Computed values

LAK run on PtAg2O2 (R-3m) finished: density of states within about 0.2 eV of the Fermi level = 0.274 states/eV per atom
LDA run on Cr3Co3Ir2 (P-6m2) finished: density of states within about 0.2 eV of the Fermi level = 1.030 states/eV per atom
rev-vdW-DF2 run on PtGeSb2Te5 (P3m1), (0001) in-plane biaxial strain of +0.75% finished: density of states within about 0.2 eV of the Fermi level = 0.682 states/eV per atom, energy relative to the unstrained cell = 0.770 meV/atom, mean in-plane stress, positive in tension = 0.434 GPa
vdW-DF-C09 run on Cu3Se2 (Cmm2) finished: density of states within about 0.2 eV of the Fermi level = 0.839 states/eV per atom
LDA run on NiSi2 (Fm-3m) finished: density of states within about 0.2 eV of the Fermi level = 0.293 states/eV per atom, mean Fermi velocity = 6.700 10⁵ m/s, Drude plasma energy (mean over directions) = 5.596 eV, resistivity times mean free path, ρλ (mean over directions) = 12.71 10⁻¹⁶ Ω m² [experiment: plasma energy = 4.6 eV (Drude fit to optical constants)]
LDA run on Ge5C3 (Cm), (001) in-plane biaxial strain of -1.5% finished: density of states within about 0.2 eV of the Fermi level = 0.136 states/eV per atom
SCAN run on Ru2SrPbO6 (Fm-3m) finished: density of states within about 0.2 eV of the Fermi level = 0.213 states/eV per atom, spin polarisation near the Fermi level = -89.45 %, largest spin moment on one atom = 1.346 μB
TPSS run on VTi2Hf2N5 (R3m) finished: density of states within about 0.2 eV of the Fermi level = 0.459 states/eV per atom
GGA-PBE run on RhTi (P4/mmm), (110) in-plane biaxial strain of -3% finished: density of states within about 0.2 eV of the Fermi level = 1.261 states/eV per atom, mean Fermi velocity = 3.500 10⁵ m/s, energy relative to the unstrained cell = 21.35 meV/atom, mean in-plane stress, positive in tension = -7.774 GPa
GGA-PBEsol run on ZnSnBi2 (R3m), +1.5% shear strain between [11-20] and [0001] finished: density of states within about 0.2 eV of the Fermi level = 0.160 states/eV per atom, mean Fermi velocity = 6.130 10⁵ m/s, energy relative to the unstrained cell = 0.247 meV/atom, shear stress = 0.167 GPa
r²SCAN run on Ag3In4 (I4/mmm), -1.5% uniaxial strain along [001] finished: density of states within about 0.2 eV of the Fermi level = 0.322 states/eV per atom, energy relative to the unstrained cell = 0.667 meV/atom, uniaxial stress, positive in tension = -0.467 GPa
LDA run on MnMg3 (Pm-3m) finished: density of states within about 0.2 eV of the Fermi level = 0.764 states/eV per atom, mean Fermi velocity = 4.262 10⁵ m/s, spin polarisation near the Fermi level = -51.69 %, largest spin moment on one atom = 3.370 μB
GGA-PBEsol run on RuTiBa2O6 (P4/mmm) finished: density of states within about 0.2 eV of the Fermi level = 0.369 states/eV per atom, spin polarisation near the Fermi level = 8.01 %, shear modulus (Hill average) = 103.3 GPa, Young's modulus (Hill average) = 261.1 GPa, elastic constant C11 = 304.6 GPa, elastic constant C12 = 142.2 GPa
LDA run on NbTaAsP (Imm2), -3.6% biaxial strain in (010), no Poisson relaxation finished: density of states within about 0.2 eV of the Fermi level = 0.150 states/eV per atom, mean Fermi velocity = 3.830 10⁵ m/s
GGA-PBE run on ThCr2Si2-type Co2PrSi2 finished: density of states within about 0.2 eV of the Fermi level = 1.442 states/eV per atom, spin polarisation near the Fermi level = 48.27 %, largest spin moment on one atom = 1.859 μB
GGA-PBEsol run on La8Te (P-62m), under +1.5% shear between [11-20] and [1-100] finished: density of states within about 0.2 eV of the Fermi level = 1.490 states/eV per atom, energy relative to the unstrained cell = 0.306 meV/atom, shear stress = 0.190 GPa
GGA-PBE run on RuTiSi4 (R-3m), on the lattice of RuCoSi4 finished: density of states within about 0.2 eV of the Fermi level = 0.509 states/eV per atom
WC run on Ru2CO (P-6m2) finished: density of states within about 0.2 eV of the Fermi level = 0.876 states/eV per atom
GGA-PBE run on Co2ZrSi2 (I4/mmm), -3% biaxial strain in the (110) plane, other dimensions held finished: density of states within about 0.2 eV of the Fermi level = 0.499 states/eV per atom, energy relative to the unstrained cell = 38.00 meV/atom, mean in-plane stress, positive in tension = -16.13 GPa
r²SCAN run on NiCoSi4 (R-3m) finished: density of states within about 0.2 eV of the Fermi level = 0.167 states/eV per atom
r²SCAN run on NbO2 (I4_1/amd), under uniaxial strain of +1% in the [110] direction finished: density of states within about 0.2 eV of the Fermi level = 0.242 states/eV per atom, energy relative to the unstrained cell = 0.872 meV/atom, uniaxial stress, positive in tension = 2.465 GPa
AM05 run on Fe (Fm-3m) finished: density of states within about 0.2 eV of the Fermi level = 1.631 states/eV per atom, mean Fermi velocity = 3.776 10⁵ m/s, spin polarisation near the Fermi level = -6.76 %, shear modulus (Hill average) = 191.1 GPa, Young's modulus (Hill average) = 477.4 GPa, elastic constant C11 = 469.6 GPa [experiment: Fe (Im-3m): shear modulus = 81.6 GPa (293 K); Fe (bcc): Young's modulus = 205 GPa (polycrystal, randomly oriented grains)]
r²SCAN run on NiPdFeMn (P4mm) finished: density of states within about 0.2 eV of the Fermi level = 0.553 states/eV per atom, mean Fermi velocity = 4.392 10⁵ m/s, spin polarisation near the Fermi level = -56.20 %, largest spin moment on one atom = 3.872 μB
GGA-PBE run on RuHfSr2O6 (P4/mmm), (100) in-plane biaxial strain of -2.4% (remark: doubtful) finished: density of states within about 0.2 eV of the Fermi level = 0.384 states/eV per atom, largest spin moment on one atom = 0.456 μB, energy relative to the unstrained cell = 17.96 meV/atom
GGA-PBE run on Ni2Fe2O (Cmmm) finished: density of states within about 0.2 eV of the Fermi level = 0.677 states/eV per atom, spin polarisation near the Fermi level = -55.91 %, largest spin moment on one atom = 2.934 μB
optB88-vdW run on Nb3ZrC4 (R-3m), (0001) in-plane biaxial strain of +2% finished: density of states within about 0.2 eV of the Fermi level = 0.341 states/eV per atom
MS2 run on hexagonal close-packed Ta finished: density of states within about 0.2 eV of the Fermi level = 1.277 states/eV per atom
GGA-PBE run on Pd2SeTe (P-6m2), +2% biaxial strain in the (0001) plane, other dimensions held finished: density of states within about 0.2 eV of the Fermi level = 0.585 states/eV per atom, energy relative to the unstrained cell = 11.21 meV/atom, mean in-plane stress, positive in tension = 4.175 GPa
r²SCAN run on TlAgLi2 (Fm-3m) finished: density of states within about 0.2 eV of the Fermi level = 0.295 states/eV per atom, mean Fermi velocity = 11.31 10⁵ m/s
GGA-PBEsol run on rammelsbergite (NiAs2) (Pnnm), +3.6% uniaxial strain along [010], other dimensions held finished: density of states within about 0.2 eV of the Fermi level = 0.426 states/eV per atom, energy relative to the unstrained cell = 15.73 meV/atom, uniaxial stress, positive in tension = 8.461 GPa
optB88-vdW run on PdTa (P4/nmm) finished: density of states within about 0.2 eV of the Fermi level = 0.610 states/eV per atom, mean Fermi velocity = 4.259 10⁵ m/s
GGA-PBE run on TiTaNbC3 (I4mm) finished: density of states within about 0.2 eV of the Fermi level = 0.334 states/eV per atom